crystal; space group; system; method; remark; result; experimental value
intermetallic MnCo; R-3m; -2% uniaxial strain along [11-20]; DFT-PBE; -; "mean density of states in a window of roughly ±0.4 eV centred on E_F 1.611 states/eV per atom; spin polarization around the Fermi energy 3.88 %; maximum site-projected spin moment 0.482 Bohr magnetons; elastic strain energy 5.214 meV per atom; uniaxial stress (tension positive) -7.895 GPa"; -
WHfS4; Cmmm; -; DFT-PBE; doubtful: it includes the strain energy of another functional's geometry; formation energy from the elements -0.8 eV/atom; -
scandium indium nitride (Sc4InN5); Immm; +1.5% biaxial strain in the (001) plane; MACE-MPA-0+D3(BJ) (machine-learned potential); -; average volume per atom 12 A^3/atom; -
VEuO2S; P4/mmm; -; DFT-PBEsol; -; maximum site-projected spin moment 6.463 Bohr magnetons; -
layered hexagonal AlN; -; -0.75% biaxial strain in the (10-10) plane; DFT-PBE; without LO-TO splitting; top zone-centre optical mode 680 cm^-1; AlN (F-43m): highest zone-centre phonon 646 cm⁻¹ (film, infrared spectroscopic ellipsometry)
tungsten molybdenum nitride (WMo3N4); P-6m2; -; DFT-PBEsol; -; "lattice constant a 2.834 Å; c lattice constant 11.34 Å; theoretical density 11.11 g/cm³; mean distance to the closest neighbouring atom 2.141 Å"; -
Ga2In2As3Sb; Cm; -1.5% biaxial strain in the (001) plane; PBEsol+D3(BJ); -; theoretical energy band gap 0.0 eV; -
titanium bismuth iron oxide (TiBiFe2O6); R3; at 1.5 GPa; hybrid DFT (HSE06); not the ground state; maximum site-projected spin moment 3.963 Bohr magnetons; -
intermetallic Au2AgPd; P-6m2; -; SevenNet-l3i5 (machine-learned potential); without LO-TO splitting; top zone-centre optical mode 165 cm^-1; -
indium gallium aluminum nitride (InGaAl2N4); P-42m; -; GW (G0W0 from PBEsol); -; theoretical energy band gap 2.7 eV; -
La2Lu2N3F3; Pm; -; SevenNet-l3i5+D3(BJ) (machine-learned potential); -; average volume per atom 16 A^3/atom; -
Sn2CGe; P-4m2; -; DFT (r2SCAN); -; average volume per atom 22 A^3/atom; -